Au4Ag5Sn3 in P3m1 (+2.4% biaxial strain in the (0001) plane) was studied in PBEsol, where its volume per atom equals 19 Å3/atom.
Within PET-OMAD-S+D3(BJ) (machine-learned potential), LiAuI4 in P21/c (+1.5% biaxial strain in the (001) plane) is found to have a volume per atom of 30 Å3/atom. Experiment gives unstrained LiAuI4 (P21/c) a volume of 33.09 Å³/atom (diffraction).
Mn2O3 in Ia-3 (-0.75% strain applied along the [001] axis) was studied in MACE-MPA-0 (machine-learned potential), where its volume per atom equals 11 Å3/atom. When unstrained Mn2O3 (Ia-3) is measured, the volume is 10.48 Å³/atom (diffraction).
Within r2SCAN+D4, Sb2S3 in R-3m is found to have a volume per atom of 24 Å3/atom. Experiment gives Sb2S3 (Pnma) a volume of 24.25 Å³/atom (173 K, diffraction).
Ga4InAs2Sb3 in R3m was studied in PET-OMat-S (machine-learned potential), where its volume per atom equals 29 Å3/atom.
Pb2KO6I in Fm-3m was studied in PBEsol, where its volume per atom equals 15 Å3/atom.
Within PBEsol, HfCs4GeCl12 in R-3m is found to have a volume per atom of 30 Å3/atom.
Within PET-OMAD-S (machine-learned potential), InYN2 in P4/mmm (under 3 GPa pressure) is found to have a volume per atom of 13 Å3/atom.
Zr3Ge3N8 in R3 was studied in PBEsol, where its volume per atom equals 12 Å3/atom.
Within PBEsol, W2TaZrSi8 in C222 (-1% strain applied along the [100] axis) is found to have a volume per atom of 14 Å3/atom.
Within PBEsol, AlGaGd2O6 in Cm is found to have a volume per atom of 13 Å3/atom.
Within LDA, B2NP in P-6m2 is found to have a volume per atom of 12 Å3/atom.
Within PBE, Sn3GeSi2N8 in Pm (+1.5% strain applied along the [010] axis) is found to have a volume per atom of 14 Å3/atom.
Tl4C2TeSe in R3m was studied in PBEsol, where its volume per atom equals 25 Å3/atom.
Within TPSS, MoTiSi in P3m1 is found to have a volume per atom of 16 Å3/atom.
ScLiBa2O4 in P4/mmm (biaxially strained by +0.5% in the (001) plane) was studied in rigid-ion Morse (force field), where its volume per atom equals 18 Å3/atom.